HSE06 predicts that Rb3NaW2O8 (P-3m1) has a calculated VBM–CBM gap of 6.60 eV.
r2SCAN+rVV10 predicts that CdZn4S5 (R3m) has a calculated VBM–CBM gap of 2.08 eV. As measured, CdZn4S5 (alloy, F-43m) has a band gap of 3.25 eV (film, 190 nm, optical absorption).
HSE06 predicts that Mg4Se3S (R3m) has a calculated VBM–CBM gap of 3.69 eV.
DD-RSH-CAM with spin-orbit coupling gives Sr3Ga2P4 (C2/c) a calculated VBM–CBM gap of 1.92 eV.